Simulation summary

1. hexagonal GaInO₃ (space group P6₃/mmc, #194), under uniaxial strain of -1.5% in the [0001] direction: PBEsol volume 11.5 Å³/atom [measured: unstrained GaInO3 (P63/mmc): volume = 11.42 Å³/atom (diffraction)]
2. FeCo (space group R-3m, #166): WC magnetic moment per atom 1.87 μB/atom [measured: FeCo (phase not stated): saturation moment per atom = 2.4 μB (293 K)]
3. SnZrBa₂O₆ (space group P4/mmm, #123), under uniaxial strain of -1.5% in the [001] direction: PBEsol lowest optical phonon frequency at Γ (imaginary shown as negative) 84.46 cm⁻¹, ⟨ε∞⟩ 4.749, static refractive index n(0) averaged over directions 2.179, signed birefringence (nε − nω) 0.005
4. V₂S₂SeTe (space group P3m1, #156): vdW-DF-cx magnetic moment per atom 0.26 μB/atom
5. PbLi₂O₂ (space group C2/c, #15): PBE (remark: doubtful) directional harmonic mean hole mass ⟨1/mh*⟩⁻¹ 1.532 m_0
6. AlGa₅As₆ (space group Cm, #8), under uniaxial strain of +0.8% in the [001] direction: SevenNet-0 (machine-learned potential) total energy per atom referenced to zero strain 0.354 meV atom⁻¹, uniaxial stress (+ tensile, − compressive) 0.598 GPa
7. Bi₂Pb₂Se₅ (space group P-3m1, #164), (0001) in-plane biaxial strain of +2%: GFN1-xTB (tight binding) volume 26.2 Å³/atom
8. PbSn₂Si (space group Pmm2, #25), (001)-plane biaxial strain: +1.5%, cell clamped out of plane: LDA (VWN) mean Fermi speed 5.497 10⁵ m/s